## akimotoite (magnesium metasilicate)
DFT (PBEsol) results
elastic stiffness c33: 348 GPa
elastic stiffness c44: 101 GPa
elastic stiffness c66: 144 GPa
lab value: C33 382 GPa (ilmenite structure, 298 K), C44 106 GPa (ilmenite, single crystal), C66 152 GPa (ilmenite, single crystal)

## dimanganese silicate [Pnma, No. 62]
DFT (PBEsol) results
elastic stiffness c33: 241 GPa
elastic stiffness c44: 39.6 GPa
elastic stiffness c66: 29.7 GPa

## copper indium ditelluride [I-42d, No. 122]
DFT (PBE) results
elastic stiffness c33: 58.8 GPa
elastic stiffness c44: 26.5 GPa
elastic stiffness c66: 27.0 GPa

## zircon-type yttrium chromate(V)
hybrid DFT (HSE06) results
elastic stiffness c33: 328 GPa
elastic stiffness c44: 52.8 GPa
elastic stiffness c66: 18.0 GPa

## CeSn3 [Pm-3m, No. 221]
PBE+D3 results
elastic stiffness c33: 103 GPa
elastic stiffness c44: 47.0 GPa
elastic stiffness c66: 47.0 GPa

## LiIn [Fd-3m, No. 227]
r2SCAN+D3 results
elastic stiffness c33: 53.8 GPa
elastic stiffness c44: 41.3 GPa
elastic stiffness c66: 41.3 GPa
lab value: C44 26.66 GPa (single crystal, 293 K, ultrasonic)

## BaV2O6·H2O [P212121]
DFT-LDA results
elastic stiffness c33: 37.7 GPa
elastic stiffness c44: 15.9 GPa
elastic stiffness c66: 27.3 GPa

## Y-123 (yttrium barium cuprate)
rVV10 results
elastic stiffness c33: 156 GPa
elastic stiffness c44: 49.5 GPa
elastic stiffness c66: 82.5 GPa

## elemental lead [Fm-3m, No. 225]
r2SCAN+D3 results
elastic stiffness c33: 54.7 GPa
elastic stiffness c44: 19.0 GPa
elastic stiffness c66: 19.0 GPa
lab value: C44 14.9 GPa (fcc, single crystal, 298 K)

## CuSiO3·H2O [R-3]
rVV10 results
elastic stiffness c33: 157 GPa
elastic stiffness c44: 38.5 GPa
elastic stiffness c66: 38.0 GPa

## B3 aluminium arsenide
r2SCANh results
elastic stiffness c33: 120 GPa
elastic stiffness c44: 59.6 GPa
elastic stiffness c66: 59.6 GPa
lab value: C44 59.4 GPa (cubic, 298 K)

## YNi2B2C [I4/mmm]
r2SCAN+rVV10 results
elastic stiffness c33: 288 GPa
elastic stiffness c44: 68.2 GPa
elastic stiffness c66: 142 GPa
lab value: C33 261 GPa (300 K, ultrasound), C44 64.4 GPa (single crystal, 300 K, resonant ultrasound spectroscopy), C66 142 GPa (300 K, ultrasound)

## pyrochlore yttrium dititanate
vdW-DF-cx results
elastic stiffness c33: 349 GPa
elastic stiffness c44: 102 GPa
elastic stiffness c66: 102 GPa
lab value: C44 97.18 GPa (single crystal, resonant ultrasound spectroscopy)

## CsCl-type YMg
r2SCANh results
elastic stiffness c33: 61.4 GPa
elastic stiffness c44: 45.6 GPa
elastic stiffness c66: 45.6 GPa
lab value: C44 39 GPa

## Ta4AlC3 [P6_3/mmc, No. 194]
hybrid DFT (HSE06) results
elastic stiffness c33: 458 GPa
elastic stiffness c44: 148 GPa
elastic stiffness c66: 178 GPa

## NbIr [P4/mmm, No. 123]
PBE0 results
elastic stiffness c33: 519 GPa
elastic stiffness c44: 134 GPa
elastic stiffness c66: 44.5 GPa

## Mg10Si3O14(OH)4 [Pnn2, No. 34]
MS2 results
elastic stiffness c33: 289 GPa
elastic stiffness c44: 90.9 GPa
elastic stiffness c66: 90.6 GPa

## AlB2-type CrB2 [P6/mmm]
r2SCAN+rVV10 results
elastic stiffness c33: 409 GPa
elastic stiffness c44: 152 GPa
elastic stiffness c66: 266 GPa
lab value: C33 343.3 GPa (single crystal, 300 K, rectangular parallelepiped resonance), C44 143.1 GPa (single crystal, 300 K, rectangular parallelepiped resonance), C66 233.2 GPa (single crystal, 300 K, rectangular parallelepiped resonance)

## CsCl-type ruthenium monoaluminide
OFR2 results
elastic stiffness c33: 339 GPa
elastic stiffness c44: 133 GPa
elastic stiffness c66: 133 GPa

## BeAl2O4 [Pnma]
optB88-vdW results
elastic stiffness c33: 499 GPa
elastic stiffness c44: 139 GPa
elastic stiffness c66: 137 GPa

## H-phase Ti2AlC
RPBE results
elastic stiffness c33: 260 GPa
elastic stiffness c44: 104 GPa
elastic stiffness c66: 116 GPa

## hexagonal lutetium manganite [P6_3cm, No. 185]
SCAN results
elastic stiffness c33: 378 GPa
elastic stiffness c44: 107 GPa
elastic stiffness c66: 61.3 GPa

## eskolaite (chromic oxide)
vdW-DF2 results
elastic stiffness c33: 300 GPa
elastic stiffness c44: 129 GPa
elastic stiffness c66: 94.0 GPa
lab value: C33 362 GPa (eskolaite, 298 K), C44 159 GPa (eskolaite, 298 K)

## zircon-type holmium vanadate
LAK results
elastic stiffness c33: 312 GPa
elastic stiffness c44: 47.9 GPa
elastic stiffness c66: 21.0 GPa
lab value: C33 310.5 GPa, C44 48.5 GPa, C66 16.1 GPa